Computed values

[HISS] Ba₃NAs (P6₃/mmc): V/N = 30.4 Å3/atom
[DFT-PBEsol] Rb₂TeO₂F₄ (I4/m), under uniaxial strain of -1.6% in the [001] direction: V/N = 19.3 Å3/atom
[PET-OMat-S (machine-learned potential)] NiSi (Pmmn): V/N = 11.6 Å3/atom; vs measured: NiSi (Pnma): volume = 12.09 Å³/atom (diffraction)
[PET-OMAD-S (machine-learned potential)] VWTiRu (F-43m): V/N = 14.2 Å3/atom
[DFT-HSE06] Sn2STe (Cm): V/N = 29.3 Å3/atom
[DFT-HSE06] ScRuCoIn (F-43m): V/N = 15.6 Å3/atom
[DFT-PBEsol] Ta₈SiGe₃ (P422): V/N = 16.3 Å3/atom
[r2SCAN-L] Fe₅W₃ (P4/mmm): V/N = 13.1 Å3/atom
[DFT-PBEsol] Si₃CGe₂ (I4̄m2): V/N = 17.0 Å3/atom
[DFT-PBEsol] Cu3Si (Pmm2): V/N = 11.6 Å3/atom
[DFT-PBEsol] B2 TiRu (Pm-3m): V/N = 14.1 Å3/atom; vs measured: volume = 14.42 Å³/atom (diffraction)
[HSE12s] ZrLi₄S₄ (I4̄2m): V/N = 21.9 Å3/atom
[DFT-PBEsol] Ti3Mn (Immm): V/N = 14.7 Å3/atom
[rVV10] SnHfSSe₃ (P3m1), at p = 1.5 GPa: V/N = 24.8 Å3/atom
[HISS] NbMo₂TiC₄ (Pmm2): V/N = 10.2 Å3/atom
[DFT-HSE06] Y₂Se₂Te (Immm): V/N = 32.1 Å3/atom
[HSE06+D3(BJ)] VHfSe₄ (P2/m): V/N = 21.2 Å3/atom
[DFT-HSE06] Co₂STe (P4̄m2): V/N = 17.3 Å3/atom
[DFT-HSE06] ZnMg₄S₃Se₂ (Cm): V/N = 23.5 Å3/atom
[DFT-HSE06] RhMn₅ (P6̄2m): V/N = 10.7 Å3/atom
[DFT-r2SCAN] Mn₄Co₃Fe (Im3̄m) (remark: doubtful): V/N = 11.8 Å3/atom
[mBEEF] Y2CSe (P63/mmc): V/N = 20.4 Å3/atom
[DFT-r2SCAN] ZnAu₂SiSe₄ (I4̄): V/N = 23.7 Å3/atom
[DFT-r2SCAN] Y2AgC (R-3m): V/N = 21.1 Å3/atom